Simulation summary

| compound | space group | functional | average volume per atom [A^3/atom] | lab value |
|---|---|---|---|---|
| double perovskite Ba2MnMoO6 | - | r2SCAN meta-GGA | 13.7 | volume 13.62 Å³/atom (diffraction) |
| MgHgTe2 | I-42d, No. 122 | r2SCAN meta-GGA | 34.6 | - |